Simulation summary

DD-r²SCANH run on cubic SrTiO3, +1.2% biaxial strain in the (111) plane finished: calculated band gap = 3.7 eV; vs measured: unstrained SrTiO3 (Pm-3m): band gap 3.2 eV (powder, photoelectrochemical photocurrent spectrum)
HSE run on Cd2Mg4S5Se (P3m1, #156) finished: calculated band gap = 2.3 eV
B3LYP run on delafossite YCuO2 (R-3m, #166), +1% biaxial strain in the (0001) plane finished: calculated band gap = 4.5 eV; vs measured: unstrained YCuO2 (phase not stated): optical gap 3.5 eV
HSE run on Sc2O3 (P63mc, #186), at 12 GPa finished: calculated band gap = 3.1 eV; vs measured: Sc2O3 (cubic, Ia-3) at ambient pressure: band gap 6.0 eV
optB88-vdW run on Cs4Li3AgTi2Te8 (C2), +1% biaxial strain in the (001) plane finished: calculated band gap = 1.4 eV
HSE run on pyrochlore Bi2Sn2O7 (Fd-3m, #227), -2% uniaxial strain along [110] finished: calculated band gap = 3.8 eV; vs measured: unstrained Bi2Sn2O7 (phase not stated): optical gap 2.79 eV (powder, direct-transition Tauc plot, UV-vis diffuse reflectance)
HSE run on Sc2InB2N5 (P-1, #2) finished: calculated band gap = 2.4 eV
HSE run on ordered Cs0.5Rb0.5Ag3Te2 (C2/m, #12) finished: calculated band gap = 2.7 eV